We ran PBEsol+D3(BJ) on In1 Sb1 [F-43m] (constrained to the GaSb lattice) and found that its Hill-averaged Poisson ratio is 0.434, its speed of sound (longitudinal, polycrystalline) is 4.248 km/s, its isotropic aggregate VS is 1.447 km/s and its θD^el is 162.1 K. When unstrained In1 Sb1 (F-43m) is measured, the Poisson's ratio is 0.298 (isotropic average of measured elastic constants), the longitudinal speed of sound is 3.8 km/s and the transverse speed of sound is 1.91 km/s (293 K). When unstrained In1 Sb1 (zincblende, F-43m) is measured, the Debye temperature is 200 K (0 K).
When half-Heusler TiCoSb is calculated with PBEsol, the Hill-averaged Poisson ratio is 0.279, the speed of sound (longitudinal, polycrystalline) is 5.895 km/s, the isotropic aggregate VS is 3.264 km/s and the θD^el is 426.1 K. Experimentally, it has a longitudinal speed of sound of 5.691 km/s (half-Heusler, ceramic), a transverse speed of sound of 3.23 km/s (half-Heusler, ceramic) and a Debye temperature of 417 K (half-Heusler, from elastic constants, sound velocity measurement).
We ran r2SCAN on rock-salt GeTe and found that its Hill-averaged Poisson ratio is 0.163, its speed of sound (longitudinal, polycrystalline) is 4.269 km/s, its isotropic aggregate VS is 2.710 km/s and its θD^el is 297.1 K. When GeTe (R3m) is measured, the Poisson's ratio is 0.27 (resonant ultrasound spectroscopy at room temperature), the longitudinal speed of sound is 2.98 km/s (polycrystal, 300 K, resonant ultrasound), the transverse speed of sound is 1.8 km/s (polycrystal, resonant ultrasound spectroscopy) and the Debye temperature is 166 K (calorimetric, from liquid-helium-range heat capacity).
We ran PBEsol on SrTiO3 [Pm-3m] (on the lattice of SrFeO3) and found that its Hill-averaged Poisson ratio is 0.263, its speed of sound (longitudinal, polycrystalline) is 8.997 km/s, its isotropic aggregate VS is 5.102 km/s and its θD^el is 761.0 K. Experimentally, unstrained SrTiO3 (Pm-3m) has a Poisson's ratio of 0.236. Experimentally, unstrained SrTiO3 (perovskite, Pm-3m) has a longitudinal speed of sound of 8.029 km/s (298 K, Hill average of single-crystal elastic constants, ultrasonic pulse). Experimentally, unstrained SrTiO3 (perovskite, cubic, Pm-3m) has a transverse speed of sound of 4.778 km/s (298 K, Hill average of single-crystal constants, ultrasonic pulse) and a Debye temperature of 689.6 K (298 K, from elastic constants, Hill average of single-crystal constants, ultrasonic pulse).